Computed values

| crystal | space group | case | method | calculated largest gap near E_F [eV] | calculated energy of the lowest unoccupied state relative to the highest occupied state [eV] | expt. |
|---|---|---|---|---|---|---|
| 2H-molybdenum disulfide | - | - | HSE12s | 1.380 | 1.380 | - |
| Zn2PN3 | Cmc21 | Pb substituting for Zn, 1 in 12 | HSE06 | 2.894 | 2.894 | undoped Zn2PN3 (Cmc21): band gap 3.7 eV (powder, diffuse reflectance) |
| MgZnSe2 | Pmn21 | Al substituting for Zn, 6.25% Al | HSE06 | 2.827 | 0.000 | - |
| orthorhombic silicon diselenide | - | Bi-for-Si substitution (BiSi), 1/16 substitution | r2SCAN+D4 | 2.039 | 0.000 | undoped SiSe2 (phase not stated): band gap 2.4 eV |